formula, space group, system, theory, result, experimental value
ZnVCaF6, No. 149, (0001) in-plane biaxial strain of +2.4%, HSE06, magnetic moment 0.33 μB per atom, -
Au3Mg, No. 139, -, PBEsol, volume 16.9 Å³ per atom, Au3Mg (Cmcm): volume 16.92 Å³/atom (diffraction)
Lu2S, No. 129, -, MACE-MPA-0 (machine-learned potential), elastic constant C44 39.02 GPa; Poisson's ratio (Hill average) 0.257; longitudinal speed of sound in a polycrystal 3.545 km/s; transverse speed of sound in a polycrystal 2.028 km/s; elastic Debye temperature 234.3 K, -
AlInNi2Pd2Ti2, No. 115, -, PET-OMat-S (machine-learned potential), formation energy -0.54 eV per atom, -